| Compound | Symmetry | Case | measured | Functional | Remark | Theoretical band gap [eV] |
|---|---|---|---|---|---|---|
| CoNi<sub>2</sub>Mn | R-3m | - | - | PBEsol | - | 0.0 |
| AgGaC<sub>4</sub>N<sub>4</sub> | P-43m | - | - | HSE06 | - | 5.7 |
| CdSn<sub>3</sub>O<sub>4</sub> | Amm2 | under biaxial strain of +2% in the (001) plane | - | r2SCAN+rVV10 | - | 0.0 |
| Al<sub>3</sub>PSb<sub>2</sub> | P3m1 | pressure: 4.5 GPa | - | PBEsol | - | 0.4 |
| Tl<sub>2</sub>H<sub>2</sub>I<sub>3</sub>Br | Fmm2 | under biaxial strain of -0.5% in the (001) plane | - | HISS | - | 2.9 |
| Ti2Sn2Te3SSe4 | P1 | +1.2% shear strain between [010] and [001] | - | HSE06 | - | 0.9 |
| HfTi<sub>2</sub>Au | P4/mmm | in the HfZr<sub>2</sub>Au lattice | - | HISS | - | 0.0 |
| ordered PbS<sub>0.4</sub>Se<sub>0.6</sub> | I4/mmm | +3% (001) biaxial strain, out-of-plane dimension fixed | - | GW (G0W0@HSE06) | - | 0.9 |
| 2H-tungsten(IV) selenide | - | pressure: 1.5 GPa | WSe2 (P63/mmc) at ambient pressure: band gap 1.2 eV (indirect) | r2SCAN+rVV10 | - | 1.0 |
| K2CdF6 | Fm-3m | - | - | HSE06 | doubtful: a missing or small moment may come from starting with too little spin, or none | 0.0 |
| Pb<sub>6</sub>CdSe<sub>7</sub> | I4/mmm | under biaxial strain of +1% in the (110) plane | - | SCAN | - | 0.8 |
| cadmium metastannate | P2<sub>1</sub>/m | - | CdSnO3 (perovskite): band gap 3.0 eV | HSE06 | - | 2.4 |
| Cs<sub>3</sub>SO<sub>4</sub>F | P-43m | - | - | r2SCAN | - | 5.2 |
| Ag<sub>3</sub>Pd | Pm-3m | in the Ag<sub>3</sub>Cu lattice | - | PBEsol | - | 0.0 |
| antifluorite lithia | - | - | optical gap 6.6 eV (optical absorption) | GW (G0W0@r2SCAN) | - | 7.6 |
| MoNb<sub>2</sub>CN<sub>2</sub> | I4/mmm | - | - | rev-vdW-DF2 | - | 0.0 |
| ordered In<sub>0.8</sub>Ga<sub>0.2</sub>Sb | Imm2 | +2.4% (001) biaxial strain, out-of-plane dimension fixed | unstrained In0.8Ga0.2Sb (alloy, F-43m): band gap 0.23 eV (polycrystal, 300 K, electrical and optical) | PBEsol+D3(BJ) | - | 0.0 |
| NaLiCuPS<sub>4</sub> | I-4 | under biaxial strain of +0.8% in the (001) plane | - | HISS | - | 3.6 |
| TiGeO4 | I-4m2 | -3.6% biaxial strain in the (110) plane, other dimensions held | - | HSE06 | - | 4.1 |
| fluorite-type PtSn2 | Fm-3m | +1.2% biaxial strain in the (110) plane | - | OFR2 | - | 0.0 |
| Ba2Zn2AsSbF2 | P4mm | -1% uniaxial strain along [100] | - | HSE06 | - | 0.6 |
| MnFeSe2 | P-4m2 | on the lattice of MnFeS2 | - | vdW-DF-cx | doubtful | 0.0 |
| CdZn4Te5 | P3m1 | -1% biaxial strain in the (0001) plane | - | DD-RSH-CAM | - | 2.1 |
| Na<sub>2</sub>HgSnS<sub>3</sub>Te | Cm | in the Ag<sub>2</sub>HgSnS<sub>3</sub>Te lattice | - | HSE06 | - | 1.8 |